We ran GGA-PBEsol on CsScCdF6 in P312, no. 149 and found that its volume is 20.2 Å^3/atom.
As measured, InBi (P4/nmm) has a volume of 29.88 Å³/atom (diffraction). When indium bismuthide (InBi) in P4/nmm is calculated with GGA-PBEsol, the volume is 29.2 Å^3/atom.
When MgZrIrIn in F-43m is calculated with BLYP, the volume is 19.1 Å^3/atom.
When InS$_3$Sc in P2$_1$/m is calculated with r²SCAN, the volume is 23.3 Å^3/atom.
We ran GGA-PBEsol on LiSSeY in Cmm2 and found that its volume is 21.9 Å^3/atom.
In experiments on Si (Ia-3) at ambient pressure, the volume is 18.26 Å³/atom (diffraction). We ran MS0 on silicon-III (at 4.5 GPa) and found that its volume is 17.5 Å^3/atom.
When CaCrMnP2 in I-4m2 (-3% biaxial strain in the (100) plane) is calculated with r²SCAN (remark: doubtful), the volume is 15.8 Å^3/atom.
We ran HSE on Cr$_4$MgMnSe$_8$ in F-43m and found that its volume is 21.9 Å^3/atom.